Simulation summary

When orthorhombic W2MoSi6 [C222, no. 21] (ε_biax = -3% in the (010) plane, all other strains zero) is calculated with PBEsol, the calculated band-gap energy is 0.00 eV.

When tetragonal Rh2Ni3Al10 [P4/mmm, no. 123] (+4.5% (001) biaxial strain) is calculated with revPBE, the electronic density of states near the Fermi level (within about 0.4 eV) is 0.407 states/eV per atom.

We ran vdW-DF-C09 on willemite-II silicon nitride [I-43d, no. 220] (+2% (001) biaxial strain) and found that its strain energy per atom is 8.220 meV atom⁻¹ and its mean in-plane stress σ∥ (positive = tensile) is 6.858 GPa.

When monoclinic In2Ag3Bi2 [C2/m, no. 12] is calculated with PBE, the volume per atom is 24.6 Å³ per atom.

Experiment gives Ni (Fm-3m) a saturation moment per atom of 0.616 μB (near 0 K). We ran RPBE on fcc nickel and found that its net magnetic moment μ is 0.67 μ_B/atom.

We ran PBE+D3(BJ) on orthorhombic NbW2MoSe8 [Imm2, no. 44] (+0.75% (010) biaxial strain) (remark: doubtful) and found that its electronic density of states near the Fermi level (within about 0.4 eV) is 0.277 states/eV per atom.

When C15 ZrV2 (ε_biax = +2.4% in the (001) plane, all other strains zero) is calculated with AM05, the electronic density of states near the Fermi level (within about 0.2 eV) is 2.217 states/eV per atom, the strain energy per atom is 17.99 meV atom⁻¹ and the mean in-plane stress σ∥ (positive = tensile) is 6.642 GPa.

We ran LDA on monoclinic ZrGe3O8 [P2/m, no. 10] (remark: without LO-TO splitting) and found that its highest-frequency Γ mode without LO–TO splitting is 819 cm^-1.

When monoclinic YAl4N5 [C2/m, no. 12] is calculated with PBEsol, the S-wave velocity of the polycrystalline material is 5.305 km/s and the θD from elastic constants is 819.9 K.

Measurements on KCoF3 (Pm-3m) find an ordered moment of 3.33 μB (powder, for Co, neutron diffraction). When perovskite potassium cobalt fluoride is calculated with PBEsol, the electronic density of states near the Fermi level (within about 0.2 eV) is 0.900 states/eV per atom, the spin polarization near the Fermi level is -99.91 % and the largest single-site spin moment (m_max) is 2.631 Bohr magnetons.

When rhombohedral ScInO3 [R32, no. 155] (-4.5% (0001) biaxial strain) is calculated with MACE-MPA-0 (machine-learned potential), the volume per atom is 12.1 Å³ per atom.

We ran PBEsol on monoclinic ordered Sn0.25Ge0.25Si0.5O2 [Pm, no. 6] (remark: doubtful: it includes the strain energy of another functional's geometry) and found that its formation energy per atom is -2.20 eV/atom.

When GeSi4C [Imm2] is calculated with PW91 (remark: doubtful: it includes the strain energy of another functional's geometry), the formation energy per atom is 0.31 eV/atom.

When 4H-Cu [P63/mmc] (+1.5% uniaxial strain along [11-20], other dimensions held) is calculated with GFN1-xTB (tight binding), the lowest optical-branch frequency at the BZ center (negative for an imaginary mode) is 46.45 cm^-1.

Experimentally, GeTe (amorphous) has an optical gap of 0.5 eV (300 K, photon energy where absorption coefficient is 100 cm-1, optical absorption). When GeTe [P63mc] is calculated with HSE06, the calculated band-gap energy is 0.59 eV.

We ran PBE on trigonal ordered Ga0.5Al0.5N [P3m1, no. 156] (+1% (0001) biaxial strain) and found that its strain along the (0001) plane normal is -0.493 %.

We ran rSCAN on KGdSn2O6 [P4/mmm] and found that its largest single-site spin moment (m_max) is 6.760 Bohr magnetons.

We ran PBE on tetragonal ordered PbZr0.5Ti0.5O3 [P4/mmm, no. 123] (at 5 GPa) and found that its lattice parameter a is 5.695 angstrom, its lattice parameter c is 4.067 angstrom, its ρ is 8.177 g/cc, its mean NN distance is 2.153 angstrom, its minimum first-shell distance around Ti is 1.948 angstrom and its longest Ti bond length in the first coordination shell is 2.033 angstrom.

When GeO2 (P42/mnm) is measured, the band gap is 4.68 eV (rutile, 10 K, optical absorption). When argutite (germania) is calculated with PBEsol, the calculated band-gap energy is 1.14 eV.

When tetragonal Ba2CrO3F [P4/nmm, no. 129] is calculated with PBE+U, the volume per atom is 16.1 Å³ per atom.

We ran r2SCAN on orthorhombic Al3B3N5P [Amm2, no. 38] and found that its lattice parameter a is 5.390 angstrom, its lattice parameter b is 2.714 angstrom, its lattice parameter c is 17.99 angstrom, its ρ is 2.705 g/cc and its mean NN distance is 1.616 angstrom.

We ran LDA on rhombohedral NbSSe [R3m, no. 160] (+1.6% (0001) biaxial strain) and found that its electronic density of states near the Fermi level (within about 0.2 eV) is 0.944 states/eV per atom and its mean carrier speed at the Fermi energy is 2.214 10⁵ m/s.

As measured, unstrained SiC (2H, P63mc) has a band gap of 3.3 eV (298 K, indirect, approximate). We ran GW (G0W0 from PBE) on 2H-SiC [P63mc] (+3% biaxial strain in the (0001) plane, other dimensions held) and found that its calculated band-gap energy is 3.25 eV.

When rhombohedral MoCo [R-3m, no. 166] is calculated with PET-OMat-S (machine-learned potential) (remark: not the ground state), the energy relative to the P4/mmm phase is 106.1 meV atom⁻¹.